| formula | symmetry | system | functional | remark | top zone-centre optical mode [cm-1] | expt. |
|---|---|---|---|---|---|---|
| wurtzite ZnS | P6$_3$mc, no. 186 | - | Stillinger-Weber (force field) | without LO-TO splitting | 474 | ZnS (F-43m): highest zone-centre phonon 277.5 cm⁻¹ (16 K, Raman scattering) |
| CsNaSe | P4/nmm | - | GGA-PBE | without LO-TO splitting | 180 | - |
| ordered Sn$_{0.5}$Si$_{0.5}$O$_2$ | F$\bar{4}$3m, no. 216 | - | SevenNet-0+D3(BJ) (machine-learned potential) | without LO-TO splitting | 1056 | - |
| AlGaInAs$_3$ | P3m1, no. 156 | under uniaxial strain of +0.75% in the [11$\bar{2}$0] direction | GFN1-xTB (tight binding) | without LO-TO splitting | 325 | - |
| SnHfO$_4$ | Cmmm, no. 65 | under uniaxial strain of -0.5% in the [010] direction | GGA-PBE | without LO-TO splitting | 744 | - |
| In2GaN2Sb | P3m1 | - | PET-MAD-S 1.6 (machine-learned potential) | without LO-TO splitting | 675 | - |
| rock-salt PbSe | Fm$\bar{3}$m, no. 225 | under biaxial strain of -0.8% in the (001) plane | r²SCAN | without LO-TO splitting | 46 | unstrained PbSe (Fm-3m): zone-centre TO phonon 44 cm⁻¹ (300 K) |
| Cs2Cd3N2S | P6/mmm | - | PET-OMat-S (machine-learned potential) | without LO-TO splitting | 722 | - |
| wurtzite AlSb | P6$_3$mc, no. 186 | - | GGA-PBEsol | without LO-TO splitting | 321 | AlSb (F-43m): highest zone-centre phonon 319 cm⁻¹ (infrared reststrahlen reflectivity) |
| TiSiO4 | I41md | - | GGA-PBEsol | without LO-TO splitting | 872 | - |
| MoWS$_2$Te$_2$ | P$\bar{6}$m2, no. 187 | - | LDA | without LO-TO splitting | 438 | - |
| Ti$_8$CN$_7$ | Cmmm, no. 65 | - | PET-OMat-S (machine-learned potential) | without LO-TO splitting | 640 | - |
| ordered In$_{0.5}$Ga$_{0.5}$N | P3m1, no. 156 | under biaxial strain of +2% in the (0001) plane | GFN1-xTB (tight binding) | without LO-TO splitting | 456 | - |
| CaF2-type CoSi$_2$ | - | under biaxial strain of -1.5% in the (111) plane | GFN1-xTB (tight binding) | without LO-TO splitting | 349 | - |
| Zn2SeTe | P3m1 | - | GGA-PBE | without LO-TO splitting | 197 | - |
| ZnSnO2 | P4mm | - | vdW-DF-cx | without LO-TO splitting | 516 | - |
| AgKBr$_2$ | P$\bar{3}$m1, no. 164 | under biaxial strain of -0.75% in the (0001) plane | GGA-PBEsol | without LO-TO splitting | 150 | - |
| Ru4NiSi10 | I4/m | - | MACE-MPA-0 (machine-learned potential) | without LO-TO splitting | 393 | - |
| HgPdMgLi | F$\bar{4}$3m, no. 216 | - | GGA-PBEsol | doubtful; without LO-TO splitting | 318 | - |
| Al$_2$Th$_3$ | P4/mbm, no. 127 | +3% (001) biaxial strain, out-of-plane dimension fixed | r²SCAN | without LO-TO splitting | 276 | - |
| NbTi3Si2Ge2 | Pmmm | - | GGA-PBE | without LO-TO splitting | 358 | - |
| Pt2Ni2GeSi3 | Pm | - | PET-OMat-S (machine-learned potential) | without LO-TO splitting | 381 | - |
| Zr$_3$GeO$_8$ | Pmmm, no. 47 | - | SevenNet-0 (machine-learned potential) | without LO-TO splitting | 798 | - |
| 2H-WSe$_2$ | - | - | PET-OMAD-S+D3(BJ) (machine-learned potential) | without LO-TO splitting | 313 | highest zone-centre phonon 310 cm⁻¹ (resonant Raman scattering) |
| Al$_3$Co | Pm$\bar{3}$m, no. 221 | under uniaxial strain of +1.5% in the [111] direction | GGA-PBEsol | without LO-TO splitting | 417 | - |
| ordered AlAs$_{0.5}$P$_{0.5}$ | P3m1, no. 156 | under biaxial strain of +1.5% in the (10$\bar{1}$0) plane | GGA-PBE | without LO-TO splitting | 394 | - |
| AlInNSb | P3m1, no. 156 | under uniaxial strain of +1% in the [0001] direction | PET-OMat-S (machine-learned potential) | without LO-TO splitting | 635 | - |
| cubic perovskite NbCaO$_3$ | Pm$\bar{3}$m, no. 221 | - | GGA-PBEsol | without LO-TO splitting | 662 | - |
| anatase TiO$_2$ | I4$_1$/amd, no. 141 | under biaxial strain of -1% in the (001) plane | r2SCAN+D3(BJ) | without LO-TO splitting | 660 | unstrained TiO2 (anatase, I41/amd): highest zone-centre phonon 639 cm⁻¹ (powder, Raman) |
| 3R-MoTe$_2$ | - | - | optB88-vdW | without LO-TO splitting | 274 | MoTe2 (P63/mmc): highest zone-centre phonon 290 cm⁻¹ (micro-Raman) |
| Y$_2$La$_4$O$_9$ | R3, no. 146 | +1% (0001) biaxial strain, out-of-plane dimension fixed | GGA-PBEsol | without LO-TO splitting | 530 | - |
| H$_2$CdSnO$_4$ | Pm, no. 6 | - | MACE-MPA-0 (machine-learned potential) | without LO-TO splitting | 2466 | - |